Pd3PtTe6 [R3m] was studied in HSE06, where its calculated band-gap energy equals 0.00 eV.
Within v2-sregTM, Al5Ag4Ni [P3m1, #156] (-3% biaxial strain in the (0001) plane, other dimensions held) is found to have a calculated band-gap energy of 0.00 eV.
Within rSCAN, CoNi7Si2Ge2 [Pm] (at 15 GPa) is found to have a calculated band-gap energy of 0.00 eV.
Within PBEsol+D3, As2S2Se [R3m, #160] (+1% biaxial strain in the (0001) plane) is found to have a calculated band-gap energy of 0.53 eV. When unstrained As2S2Se (amorphous) is measured, the optical gap is 1.79 eV (298 K, photon energy where absorption coefficient is about 8 cm-1, optical transmission).
Ir3Ru [Pm-3m, #221] was studied in HSE03, where its calculated band-gap energy equals 0.00 eV.
SnAg3 [P6_3/mmc, #194] (-0.8% biaxial strain in the (10-10) plane) was studied in LDA, where its calculated band-gap energy equals 0.00 eV. Experimentally, unstrained SnAg3 (Pmmn) has a band gap of 0 eV (a metal, no gap).
CrTa2Ge3C6 [P3m1, #156] (on the lattice of Ta2TiGe3C6) was studied in PBEsol, where its calculated band-gap energy equals 0.00 eV.
Within HSE06, TiAgNiGa [F-43m] is found to have a calculated band-gap energy of 0.00 eV.
CsAuSe2 [P4/mbm] (at 1.5 GPa) was studied in HSE12, where its calculated band-gap energy equals 2.02 eV.
Sc2Si4O11 [P-1] (at 6 GPa) was studied in LDA, where its calculated band-gap energy equals 3.90 eV.
Within r2SCAN+rVV10, PbCuSc [P-62m, #189] (+1.6% biaxial strain in the (10-10) plane) is found to have a calculated band-gap energy of 0.00 eV.
Within HLE17, RhTeCl [C2/m, #12] is found to have a calculated band-gap energy of 1.10 eV. In experiments on it, the band gap is 0.7 eV (295 K, transmission EELS excitation onset).
ZrSn2S3Te3 [P3m1, #156] (+1.6% uniaxial strain along [11-20]) was studied in rev-vdW-DF2, where its calculated band-gap energy equals 0.00 eV.
CdPbSe2 [I-42d, #122] was studied in SOGGA, where its calculated band-gap energy equals 1.15 eV.
Hg2SrBaSb2 [P-3m1, #164] (at 2 GPa) was studied in HSE06, where its calculated band-gap energy equals 0.00 eV.
Within LDA, C7H5NO5 [P-1, #2] (+1.6% biaxial strain in the (100) plane, other dimensions held) is found to have a calculated band-gap energy of 2.53 eV.
Within r2SCAN, NiZrGe4 [P4/mmm, #123] is found to have a calculated band-gap energy of 0.00 eV.
NiCo3Al4 [P4/mmm] was studied in SCAN, where its calculated band-gap energy equals 0.00 eV.
Within HSE06, Fe2Pt5Zn [I4/mmm] (spins alternating (001) planes) is found to have a calculated band-gap energy of 0.00 eV.
Zr2SrBaO6 [Amm2, #38] was studied in HSE06@PBE, where its calculated band-gap energy equals 5.15 eV.
Ba4As2S [Fd-3m, #227] was studied in PBE0, where its calculated band-gap energy equals 2.17 eV.
Cd2Ag3CuGe2S2Te6 [P1, #1] was studied in PBE0, where its calculated band-gap energy equals 1.35 eV.
AlB2-type niobium diboride [P6/mmm, #191] (+4.5% shear strain between [11-20] and [0001]) was studied in PBEsol+DMFT, where its calculated band-gap energy equals 0.00 eV. When unstrained NbB2 (AlB2 type, P6/mmm) is measured, the band gap is 0 eV (a metal, no gap).
Within PBEsol0, SnZrHfSe6 [P312, #149] is found to have a calculated band-gap energy of 1.12 eV.
Within PBEsol, PdTl2F5 [P4/mmm] is found to have a calculated band-gap energy of 0.00 eV.
Within r2SCAN, NbO (niobium(II) oxide) [Pm-3m, #221] (+1.5% uniaxial strain along [111]) is found to have a calculated band-gap energy of 0.00 eV. In experiments on unstrained NbO (NaCl type, Pm-3m), the band gap is 0 eV (a metal, no gap).
Within r2SCANh, C28H14O6 [P2_1/c, #14] is found to have a calculated band-gap energy of 1.13 eV.
Within HSE06, Sc2Nb2Fe2SiGe3 [Cm] (+0.75% biaxial strain in the (100) plane) is found to have a calculated band-gap energy of 0.00 eV.
Within GW (G₀W₀@r2SCAN), Sn3Br2I4 [P-3m1, #164] is found to have a calculated band-gap energy of 2.72 eV.
Ir6VTi [P-6m2, #187] (at 5 GPa) was studied in r2SCAN+D3(BJ), where its calculated band-gap energy equals 0.00 eV.
NaScTi2O6 [R3] (on the lattice of NaScPb2O6) was studied in PBEsol, where its calculated band-gap energy equals 3.30 eV.
AcFeO6Br [P312] was studied in HSE06 (remark: doubtful), where its calculated band-gap energy equals 1.10 eV.